DFT results

Compound  Symmetry  Case  Functional  Result  experiment
cubic RbKNaAs  #216  -  PBE0  calculated minimum direct band gap 1.788 eV  -
CsCl-type CsBr  Pm-3m  -  HSE  calculated minimum direct band gap 5.448 eV  band gap 7.3 eV
cubic NaAg3ZrSe4  #215  -  HISS  calculated minimum direct band gap 3.010 eV  -
orthorhombic SbPO4 (antimony phosphate)  #63  -  HSE  calculated minimum direct band gap 5.156 eV  -
geikielite (MgTiO3)  R-3  +3% biaxial strain in the (11-20) plane  HISS  calculated minimum direct band gap 5.926 eV  unstrained MgTiO3 (geikielite, R-3): band gap 3.7 eV
CsIBr2  R-3m  -  HSEsol  calculated minimum direct band gap 3.273 eV; hole effective mass mh* harmonically averaged over directions 1.271 m_0; polycrystalline shear modulus in the Voigt-Reuss-Hill approximation 5.36 GPa; VRH-averaged elastic modulus E 13.75 GPa; elastic stiffness constant C11 19.09 GPa; elastic stiffness constant C12 8.02 GPa  -
orthorhombic AlSbO4 (aluminum antimonate)  #65  on the lattice of AlAsO4  mBJ  calculated minimum direct band gap 5.187 eV  -
cubic NaScRuH6  #216  -  HSE  calculated minimum direct band gap 3.950 eV; hole effective mass mh* harmonically averaged over directions 5.238 m_0  -
Ba2PtH4  I4/mmm  -  B3PW91  calculated minimum direct band gap 2.981 eV  -
hexagonal KZnSb  #194  -  DFT-LDA  calculated minimum direct band gap 0.488 eV  -
monoclinic Co2SbAsS2  #4  +3% uniaxial strain along [001]  HISS  calculated minimum direct band gap 2.123 eV; strain energy per atom 12.25 meV per atom; stress along the uniaxial loading direction (positive for tension) 8.272 GPa  -
monoclinic CuBSSe  #9  -  HSE  calculated minimum direct band gap 2.372 eV; hole effective mass mh* harmonically averaged over directions 0.383 m_0; polycrystalline shear modulus in the Voigt-Reuss-Hill approximation 57.62 GPa; VRH-averaged elastic modulus E 146.1 GPa; Poisson's ratio from the Hill-averaged bulk and shear moduli 0.268; longitudinal acoustic velocity (polycrystalline average) 6.049 km/s  -
rhombohedral Ca2SbI  #166  -  LAK  calculated minimum direct band gap 1.901 eV  -
B20 RuGe  -  -2% uniaxial strain along [001]  LAK  calculated minimum direct band gap 0.335 eV  unstrained RuGe (B20 cubic, P213): band gap 0.15 eV (ceramic, electrical resistivity)
rhombohedral CsNbO3 (cesium niobate)  #160  on the lattice of TlNbO3  HSE12  calculated minimum direct band gap 4.975 eV  -
trigonal GeSi3  #156  -  DFT-LDA  calculated minimum direct band gap 0.618 eV  -
rhombohedral InAlN2  #160  +3% biaxial strain in the (10-10) plane, other dimensions held  HSE  calculated minimum direct band gap 1.560 eV  Al0.5In0.5N (alloy, wurtzite, P63mc): optical gap 2.56 eV (film, sputtered on sapphire, degenerate n-type 10^20-10^21 cm-3, Burstein-Moss shifted)
full-Heusler Ba2AuSb  -  -  HSE  calculated minimum direct band gap 1.395 eV  -
Cd2PCl2  C2/m  -  GGA-PBEsol  calculated minimum direct band gap 2.222 eV  -
tetragonal Li7O2Cl3  #139  at 3 GPa  HSE  calculated minimum direct band gap 6.872 eV  -
KTaO3  Pm-3m  -  HSE  calculated minimum direct band gap 4.168 eV  smallest direct gap 4.35 eV (single crystal, spectroscopic ellipsometry)
RbCaH2F  P4/mmm  +1.6% uniaxial strain along [100]  HSE  calculated minimum direct band gap 4.251 eV  -
tetragonal Mg5SeTe4  #119  -3% biaxial strain in the (001) plane  PBEsol+SOC  calculated minimum direct band gap 1.815 eV  -
trigonal MgBe2P2  #164  -  r²SCAN  calculated minimum direct band gap 3.125 eV  -
NbCoSi  F-43m  -  HSE  calculated minimum direct band gap 1.915 eV  -
GaVO4  I-4  -  RS-DDH  calculated minimum direct band gap 7.075 eV  -
MgCd3S3Se  P3m1  -  HSE  calculated minimum direct band gap 2.042 eV  -
orthorhombic B2NP  #26  -  M06-HF  calculated minimum direct band gap 6.859 eV  -
monoclinic Pb2Sn2HgS5  #8  -0.75% biaxial strain in the (010) plane  RS-DDH+SOC  calculated minimum direct band gap 0.742 eV  -
SiGeN2O  P1  -  HSE  calculated minimum direct band gap 5.399 eV  -
orthorhombic Ca3CdO4  #47  -  HSE  calculated minimum direct band gap 4.235 eV  -
orthorhombic Ca4AlGa3O10  #42  -  HSE  calculated minimum direct band gap 4.414 eV  -